Calculated properties

Formula  Space group  System  Method  Cell volume per atom [Å3/atom]  observed
CsRbCaCl4  I4mm  +1.2% isotropic strain within the (001) plane  PBEsol  34.2  -
IrAg2Cu3  P2/m  -  vdW-DF2  15.8  -
SrCu2S2  I4/mmm  -  PET-MAD-S 1.6 (machine-learned potential)  17.8  -
indium monosulfide (InS)  Pnnm  +1% isotropic strain within the (001) plane  vdW-DF2  28.7  unstrained InS (Pnnm): volume = 23.29 Å³/atom (diffraction)